Compound	Space group	Functional	Remark	Volume [Å³/atom]	measured
Fe4IrAl5	P4/mmm	DFT-r2SCAN	doubtful: it relaxed to a cell whose proportions differ from the given one's by over 8%	12.6	-
Al2 La2 Pd1	C2/m, no. 12	DFT-r2SCAN	-	24.2	-
tetragonal zirconium oxide sulfide	P4/nmm, no. 129	HSE06+D3	-	13.4	ZrOS (P213): volume = 15.40 Å³/atom (diffraction)
rutile molybdenum(IV) oxide	-	DFT-r2SCAN	-	10.9	volume = 11.02 Å³/atom (diffraction)
HfWN2	P-6	BEEF-vdW	-	11.7	-
Pd7Cu4Ga	P-3m1	DFT-PBEsol	-	13.5	-
Mn2GaGe	I4mm	MACE-MPA-0 (machine-learned potential)	-	13.7	-
As1 Pt3 Y1	I4mm, no. 107	MACE-MPA-0 (machine-learned potential)	-	18.7	-
Ge1 Hf2 Ni1 Si1	C2/m, no. 12	DFT-r2SCAN	-	15.8	-
Al1 Au5 Mn1	P4/mmm, no. 123	MACE-MPA-0 (machine-learned potential)	-	18.2	-
Al1 Ni3 Te4	I-42m, no. 121	DFT-PBEsol	-	23.9	-
Ge1 S2 Se2 Si1	P21, no. 4	rev-vdW-DF2	-	25.5	-
MgCdTe2	P4/mmm	PBEsol+SOC	-	26.5	-
Ir1 Ni5 Zn6	Cmmm, no. 65	PET-OMat-S (machine-learned potential)	-	12.4	-
Ca3 Mg3 Ni4 O12	Cmmm, no. 65	DFT-PBEsol	-	10.8	-
Al2 As2 In1 N1	P3m1, no. 156	DFT-r2SCAN	-	20.1	-
Hg2 Mg2 S1 Se3	Pm, no. 6	DFT-r2SCAN	-	26.9	-
Al1 La12 Lu2 O4 Y1	Pmm2, no. 25	r2SCAN+D3(BJ)	-	26.7	-
HfZrNi4Cu6	Immm	DFT-r2SCAN	-	13.0	-
Ag6Al	I4/mmm	PET-MAD-S 1.6 (machine-learned potential)	-	17.0	-
C1 Ge2 Si1	Pmn21, no. 31	BEEF-vdW	-	16.8	-
Mg4Se3O	Pm-3m	DFT-PBEsol	-	18.0	-
Ni3 Ti1 Zn2	P-3m1, no. 164	DFT-r2SCAN	-	12.1	-
Ni4 Pd3	R3m, no. 160	MEAM (force field)	-	12.8	-
Ca3 Cu2 Sb2 Sr1	P-4m2, no. 115	DFT-PBEsol	-	25.7	-
Ag1 Cd2 Sc3	P4/mmm, no. 123	DFT-r2SCAN	-	21.2	-
niobium sesquioxide	R-3, no. 148	DFT-r2SCAN	-	13.6	-
lithium orthothiophosphate	I-42m, no. 121	DFT-r2SCAN	-	19.4	-
As1 Ge1 Se1	C2/m, no. 12	HSE06+D3	-	25.3	As1 Ge1 Se1 (Pnna): volume = 24.94 Å³/atom (diffraction)
B2 Cu2 S2 Se1 Te1	C2, no. 5	PET-OMat-S (machine-learned potential)	-	16.7	-
Y5RuCu4	P4/mmm	MACE-MPA-0 (machine-learned potential)	-	21.1	-
barium trisulfide	Aea2, no. 41	DFT-HSE06	-	28.9	BaS3 (P21212): volume = 24.16 Å³/atom (diffraction)